Formula  Space group  Case  Theory  Remark  Average volume per atom [Å³/atom]  measured
rhombohedral LaNiAuGa  R3m, #160  -  r2SCAN meta-GGA  -  20  -
B2 PdCu  Pm-3m  -  DFT (PBEsol)  -  13  volume = 13.34 Å³/atom (diffraction)
tetragonal ScTi2InC  P4/mmm, #123  -  rev-vdW-DF2  -  16  -
Ca4MnFeN4  Cm  -  SOGGA  not the ground state  15  -
rhombohedral Pb3SiGe4  R3m, #160  -  r²SCAN+SOC  -  28  -
rhombohedral CaNi4S8  R-3m, #166  -  HSE06 hybrid DFT  -  20  -
orthorhombic Na2CdPbS2Se2  Fmm2, #42  -  AM05  -  30  -
CaPd2Al  Pmmn  -  N12  -  19  -
ZrTiV4  F-43m  -  HSE06 hybrid DFT  -  15  -
rhombohedral Ag2ZrTeO6  R3, #146  -  MACE-MPA-0 (machine-learned potential)  -  15  -
monoclinic TaPt2Se2S3Te  Cm, #8  -  HSE06+D3(BJ)  -  20  -
rhombohedral YInSe2  R-3m, #166  -  SOGGA  -  27  -
WMoSn  I4/mmm  -1% biaxial strain in the (001) plane  HSE06 hybrid DFT  -  18  -
orthorhombic Ga2STe2  Imm2, #44  -  r2SCAN meta-GGA  -  29  -
rhombohedral Pb3MgS4  R-3m, #166  -  HSE06 hybrid DFT  -  24  -
CaCo2Si2  I4/mmm  +1.2% biaxial strain in the (001) plane  HSE06 hybrid DFT  -  15  -
orthorhombic MoAl  Pmma, #51  -  MACE-MPA-0 (machine-learned potential)  -  15  -
HgSiTe  Pmn21  -  DFT-LDA  -  25  -
rhombohedral Ta2W3Ge  R-3m, #166  -  DFT (PBEsol)  -  17  -
tetragonal SrRh4P3  P4/mmm, #123  -  DFT (PBEsol)  -  16  -
monoclinic K2CdSiS3Te  Cm, #8  -  PET-MAD-S 1.6 (machine-learned potential)  -  29  -
orthorhombic Cu3Al5  Fmm2, #42  -  EAM (force field)  -  15  -
rhombohedral Sr3Sc4O9  R-3m, #166  -  r2SCAN meta-GGA  -  14  -
tetragonal Pb4CdSe5  I4/m, #87  -  TM  -  28  -